With PBE, we obtain for rutile TiO2 (P42/mnm) (+2.4% uniaxial strain along [001]) (remark: without LO-TO splitting) a highest zone-center phonon frequency of 766 cm⁻¹. Experimentally, unstrained TiO2 (rutile, P42/mnm) has a highest zone-centre phonon of 826 cm⁻¹ (single crystal, B2g mode). With MACE-MPA-0 (machine-learned potential), we obtain for VMnFe4 (P-6m2) (remark: without LO-TO splitting) a highest zone-center phonon frequency of 292 cm⁻¹. Calculations on MoSnO$_4$ (Cmmm, orthorhombic) with MACE-MPA-0 (machine-learned potential) (remark: without LO-TO splitting) yield a highest zone-center phonon frequency of 704 cm⁻¹. In the lab, MoSnO4 (P213) shows a highest zone-centre phonon of 911 cm⁻¹ (nanostructure, Raman). Calculations on ZnLa (Pm$\bar{3}$m, cubic) with PET-MAD-S 1.6 (machine-learned potential) (remark: without LO-TO splitting) yield a highest zone-center phonon frequency of 110 cm⁻¹. Calculations on NbTaC (P3m1, trigonal) with SevenNet-l3i5 (machine-learned potential) (remark: without LO-TO splitting) yield a highest zone-center phonon frequency of 654 cm⁻¹. Calculations on zinc-blende mercury(II) telluride (+1.6% [110] uniaxial strain, lateral dimensions fixed) with PBE (remark: without LO-TO splitting) yield a highest zone-center phonon frequency of 95 cm⁻¹. When HgTe (zinc blende, F-43m) is measured, the highest zone-centre phonon is 116 cm⁻¹ (film, 1.5 K, resonant Raman scattering). Calculations on a 2D sheet of WSSe (+3% in-plane uniaxial strain perpendicular to the shortest lattice vector) with PBEsol (remark: without LO-TO splitting) yield a highest zone-center phonon frequency of 404 cm⁻¹. Calculations on HgSTe$_4$ (Pmmn, orthorhombic) with PBEsol (remark: without LO-TO splitting) yield a highest zone-center phonon frequency of 208 cm⁻¹. With PET-MAD-S 1.6 (machine-learned potential), we obtain for rock-salt lead monoselenide ((001) in-plane biaxial strain of +1%) (remark: without LO-TO splitting) a highest zone-center phonon frequency of 48 cm⁻¹. Experiment gives unstrained PbSe (NaCl type, Fm-3m) a zone-centre TO phonon of 44 cm⁻¹ (77 K). Calculations on MoSSe (P$\bar{3}$m1, trigonal) with PBE+D3(BJ) (remark: without LO-TO splitting) yield a highest zone-center phonon frequency of 441 cm⁻¹. When MoSSe (Janus 2H-type monolayer, P3m1) is measured, the highest zone-centre phonon is 444 cm⁻¹ (monolayer, 10 K, Raman). With SevenNet-0 (machine-learned potential), we obtain for Sn$_3$SrTe$_4$ (Pm$\bar{3}$m, cubic) (remark: without LO-TO splitting) a highest zone-center phonon frequency of 121 cm⁻¹. With PBEsol, we obtain for minrecordite (ZnCaC$_2$O$_6$) (remark: without LO-TO splitting) a highest zone-center phonon frequency of 1413 cm⁻¹. Calculations on TaTi (P4/mmm, tetragonal) with MACE-MPA-0 (machine-learned potential) (remark: without LO-TO splitting) yield a highest zone-center phonon frequency of 116 cm⁻¹. Calculations on SnSi5Ge6 (P3m1) with PET-OMat-S (machine-learned potential) (remark: without LO-TO splitting) yield a highest zone-center phonon frequency of 392 cm⁻¹. With LDA, we obtain for trigonal tellurium (at 0.5 GPa) (remark: without LO-TO splitting) a highest zone-center phonon frequency of 125 cm⁻¹. Experimentally, Te (P3221) at ambient pressure has a highest zone-centre phonon of 141 cm⁻¹ (Raman at room temperature). Calculations on ZrSi$_2$C$_2$Sn (Imm2, orthorhombic) with MACE-MPA-0 (machine-learned potential) (remark: without LO-TO splitting) yield a highest zone-center phonon frequency of 661 cm⁻¹.